Computed values

compound	space group	case	functional	remark	result	measured
Mg₂Ge₂BiSb₃	#5	-	DFT-HSE06	-	mean distance from the Bi site to its 4 nearest neighbours 2.812 Å	-
BaSeI	Immm	-	PET-MAD-S 1.6 (machine-learned potential)	without LO-TO splitting	highest zone-center phonon frequency 277 cm⁻¹	-
TaMo3O8	R-3	-	DFT-PBEsol	-	density of states within about 0.4 eV of the Fermi level 0.420 states/eV per atom; spin polarisation near the Fermi level 38.92 %	-
CoHf₂	#140	on the lattice of Ta2Co	DFT (LDA)	-	density of states within about 0.2 eV of the Fermi level 1.201 states/eV per atom	-
Y2Pt3Pd3	Pmmm	+2% biaxial strain in the (001) plane	rMS-RPBEl	-	computed band gap 0.00 eV	-
IrRu5	Cmmm	at 12 GPa	DFT-PBEsol	-	volume 13.0 Å³ per atom	-
rock-salt hafnium nitride	-	-	rev-vdW-DF2	-	density of states within about 0.2 eV of the Fermi level 0.294 states/eV per atom; mean Fermi velocity 11.26 10⁵ m/s; shear modulus (Hill average) 159.7 GPa; Young's modulus (Hill average) 402.6 GPa; elastic constant C11 626.9 GPa; elastic constant C12 107.2 GPa	shear modulus 202 GPa (cubic), Young's modulus 420 GPa (ceramic, 298 K, 5% porosity), C11 679 GPa (295 K, neutron scattering), C12 119 GPa (rock salt)
Ag₄TeO₄S	#198	at 20 GPa	HLE16	-	computed smallest direct gap 2.129 eV	-